We ran r2SCAN on dolomite (CaMgC2O6) and found that its volume is 10.7 Å³ per atom. When CaMgC2O6 (R-3) is measured, the volume is 10.65 Å³/atom (diffraction).
When Cd2SnSiBi4 in I-42m, #121 is calculated with MACE-MPA-0 (machine-learned potential), the volume is 37.0 Å³ per atom.
We ran HISS on Cu2AlSi2 in P-3m1 and found that its volume is 14.7 Å³ per atom.
We ran PET-OMat-S (machine-learned potential) on Ag6InSb in P-6m2, #187 and found that its volume is 19.5 Å³ per atom.
When TiPd2 in I4/mmm, #139 (-2% uniaxial deformation along [001]) is calculated with PET-MAD-S 1.6 (machine-learned potential), the volume is 15.1 Å³ per atom.
When Co2N in Pnnm, #58 is calculated with LDA, the volume is 8.6 Å³ per atom. When it is measured, the volume is 9.52 Å³/atom (diffraction).
We ran PBEsol on CaSnSb2O8 in Cmmm, #65 (remark: doubtful: it relaxed to a cell whose proportions differ from the given one's by over 8%) and found that its volume is 12.5 Å³ per atom.
We ran LDA on NaH in Fm-3m and found that its volume is 12.9 Å³ per atom. As measured, it has a volume of 14.53 Å³/atom (diffraction).
We ran optB88-vdW on ScO2 in C2/m, #12 and found that its volume is 10.7 Å³ per atom.
We ran r²SCAN+SOC on SrScIn in P4/nmm, #129 and found that its volume is 32.3 Å³ per atom.
When HfPdSi in P-62m, #189 is calculated with r2SCAN, the volume is 16.1 Å³ per atom. In experiments on HfPdSi (Pnma), the volume is 16.05 Å³/atom (diffraction).
When Ta8Pd in I4/mmm is calculated with EAM (force field), the volume is 17.9 Å³ per atom.
We ran r²SCANh on RbTl2NbSe4 in I-42m, #121 (external pressure of 3 GPa) and found that its volume is 29.3 Å³ per atom.
We ran r2SCAN on MgAl2B2O7 in R32 and found that its volume is 11.8 Å³ per atom.
We ran r²SCAN+D3(BJ)-ATM on TiLi in P4/nmm and found that its volume is 17.8 Å³ per atom.
We ran HSE06 on AlGa3S4Te2 in Cm, #8 and found that its volume is 26.1 Å³ per atom.
When La2Ge2Se in R-3m, #166 (external pressure of 2 GPa) is calculated with HSE06, the volume is 25.1 Å³ per atom.
When In2B2PSbAs2 in Pm, #6 is calculated with AM05, the volume is 20.5 Å³ per atom.
We ran OFR2 on CuScSe2 in P3m1 and found that its volume is 23.5 Å³ per atom.
We ran HSE06 on MgHgSn2As3P in P1 and found that its volume is 27.2 Å³ per atom.
We ran LDA on Na2MgGeSe4 in I-4 (at 1 GPa) (remark: doubtful: it relaxed to a cell whose proportions differ from the given one's by over 8%) and found that its volume is 24.5 Å³ per atom.
When ordered Zr0.25Ti0.75Si in Cm, #8 (+2% uniaxial deformation along [100]) is calculated with r2SCAN, the volume is 15.7 Å³ per atom.
When Rb2NaInI4 in P2/m, #10 is calculated with WC, the volume is 42.5 Å³ per atom.
When SnSeS4 in P2/m, #10 (external pressure of 4 GPa) is calculated with optB88-vdW, the volume is 20.7 Å³ per atom.